Calculated properties

MgMnTi2O6 (R3) by r²SCAN+U+rVV10 => cell volume per atom 10.5 Å^3/atom
magnesium telluride (F-43m) by r²SCAN+rVV10 => cell volume per atom 33.5 Å^3/atom [experiment: MgTe (P63mc): volume 32.42 Å³/atom (diffraction)]
ordered Cd0.75Zn0.25Se0.9375S0.0625 (R3m) by r²SCAN+rVV10 => cell volume per atom 26.6 Å^3/atom
zinc-blende AlP (F-43m) by r²SCAN+rVV10 => cell volume per atom 20.4 Å^3/atom
Ta4GaB (Cmcm) by DFT-r2SCAN => cell volume per atom 15.1 Å^3/atom
Sr2Bi2S5 (P-3m1) by DFT-r2SCAN => cell volume per atom 27.4 Å^3/atom
Bi2Se3 (Pnma) by HSE06+D3 => cell volume per atom 26.6 Å^3/atom [experiment: volume 28.11 Å³/atom (diffraction)]
sodium bromide (P63/mmc) by DFT-r2SCAN => cell volume per atom 32.1 Å^3/atom [experiment: NaBr (Fm-3m): volume 26.64 Å³/atom (diffraction)]
GdCu2Zn (P63/mmc) by DFT-r2SCAN => cell volume per atom 17.4 Å^3/atom
SrPt3Ag2 (P6/mmm) by DFT-r2SCAN => cell volume per atom 19.5 Å^3/atom
Pb2ZrS4 (Pbam) by r²SCAN+rVV10 => cell volume per atom 24.7 Å^3/atom
CuAg (P4/mmm) by DFT-r2SCAN => cell volume per atom 14.4 Å^3/atom
Hf36Al18N18S (Amm2), nonmagnetic calculation by DFT-r2SCAN => cell volume per atom 15.4 Å^3/atom
terbium monobromide (R-3m), nonmagnetic calculation by r²SCAN+D4 => cell volume per atom 31.1 Å^3/atom
Cd5Ga2Se8 (I-4m2) by r²SCAN+rVV10 => cell volume per atom 26.9 Å^3/atom
ordered LaI0.5Cl2.5 (Pm) by r²SCAN+rVV10 => cell volume per atom 28.1 Å^3/atom
DyCu2Ga2 (P4/nmm) by DFT-r2SCAN => cell volume per atom 16.7 Å^3/atom
TmPt2Si (Pnma) by DFT-r2SCAN => cell volume per atom 17.0 Å^3/atom
RuNbO4 (I41md) by r²SCAN+rVV10 => cell volume per atom 11.1 Å^3/atom
LaSc2Se4 (Cmcm) by DFT-r2SCAN => cell volume per atom 24.3 Å^3/atom
BaGaBi2 (Cccm) by r²SCAN+rVV10 => cell volume per atom 32.5 Å^3/atom
KPbP (P63mc) by r²SCAN+rVV10 => cell volume per atom 30.6 Å^3/atom
orthorhombic Bi2MoO6 by r²SCAN+rVV10 => cell volume per atom 13.5 Å^3/atom [experiment: volume 13.59 Å³/atom (diffraction)]
Pb16Zr15MoO48 (P1) by DFT-r2SCAN => cell volume per atom 14.5 Å^3/atom
Ga2BiAs (I-42d) by HSE06+D3 => cell volume per atom 25.8 Å^3/atom
NiAs-type magnesium polonide by r²SCAN+rVV10 => cell volume per atom 28.4 Å^3/atom
YPt17O36 (P-3m1) by optB86b-vdW => cell volume per atom 11.9 Å^3/atom
CaPtSb (F-43m) by r²SCAN+rVV10 => cell volume per atom 23.8 Å^3/atom
pyrochlore bismuth ruthenate by DFT-PBEsol => cell volume per atom 12.2 Å^3/atom
AgTi15N8 (Cm), nonmagnetic calculation by DFT-r2SCAN => cell volume per atom 12.4 Å^3/atom
Y6SbO12 (R-3) by DFT-r2SCAN => cell volume per atom 13.6 Å^3/atom
Ca2MnF6 (I4/mmm) by r²SCAN+U => cell volume per atom 12.8 Å^3/atom